Computed values

Calculations on CsSbO2 (#15) with r2SCAN yield a volume of 24.1 Å³/atom.
Calculations on CoGeF8 (#14) with r²SCAN+U yield a capacity on filling it with Li of 180 mAh/g and a mean voltage of filling it with Li of 6.01 V.
Calculations on V2NbFeO8 (#8) with r²SCAN+U yield an energy of formation of -2.44 eV/atom.
With r2SCAN, we obtain for Cs4NaAu5 (Amm2) a net moment of 0.00 μB/atom.
Calculations on V3Ba2K2F12 (#147) with r²SCAN+U yield a density of 4.33 g/cm³.
With r2SCAN, we obtain for LiCoF4 (Cc) a volume of 10.5 Å³/atom. Experimentally, LiCoF4 (P21/c) has a volume of 10.65 Å³/atom (diffraction).
With PBEsol, we obtain for CrScF5 (#12) a largest atomic moment of 2.92 μB, a magnetisation of 0.00 T and a lead of parallel spins over the best other order of -1 meV per magnetic atom.
With r2SCAN, we obtain for Mg2CeSi2 (#123) a largest atomic moment of 0.90 μB, a magnetisation of 0.11 T, a size of the spin polarisation at Fermi level of 61 % and a lead of parallel spins over the best other order of -18 meV per magnetic atom.
With r2SCAN, we obtain for Cu3Li4PS3 (#156) (NSP calculation) a calculated band gap of 0.00 eV.
With r2SCAN, we obtain for Fe2CsO4 (#82) a density of 3.84 g/cm³, an energy above competing phases of 70 meV/atom and a cohesive energy of 4.64 eV/atom.
With r²SCAN+rVV10, we obtain for CsCaI3 (Pm-3m) a volume of 45.6 Å³/atom.
With r2SCAN, we obtain for InPt5Si (#123) a volume of 15.9 Å³/atom.
Calculations on PuBC (#63) with PBE yield an energy of formation of -0.27 eV/atom.
With r²SCAN+rVV10, we obtain for Bi2Eu3S6 (#12) an energy of formation of -1.54 eV/atom.
Calculations on monoclinic ScSr2SbO6 with r²SCAN+rVV10 yield a net moment of 0.00 μB/atom.
With r2SCAN, we obtain for PbCuFeS3 (Cc) a spin polarisation of a current along its best direction of 0.0 %, a largest altermagnetic splitting of 0.00 eV, a mean altermagnetic splitting of 0.000 eV and a lead of the best altermagnetic order over the best other of -8.1 meV per magnetic atom.
Calculations on CaSiB3 (Cmmm) with r2SCAN yield a bulk modulus of 121 GPa.
Calculations on KTlCl4 (I41/a) with r2SCAN yield a net moment of 0.00 μB/atom.
Calculations on Mn7O12 (C2/m) with r²SCAN+U yield a volume of 11.2 Å³/atom.
Calculations on CrW2B5 (#38) with r2SCAN yield a shear modulus of 227.3 GPa and a Young's modulus of 544 GPa.
With r²SCAN+U, we obtain for RuCoLa2O6 (#148) a calculated least direct gap of 0.60 eV.
With r2SCAN, we obtain for SnCdS2 (#166) a net moment of 0.00 μB/atom.
With DFT (HSE06), we obtain for RuTiMn2O6 (#1) (start: HSE06) a band gap of the HSE06 run from which G0W0 starts of 1.45 eV.
Calculations on CdIn4Sb4Se (R3m) with r²SCAN+rVV10 yield an energy of formation of -0.29 eV/atom.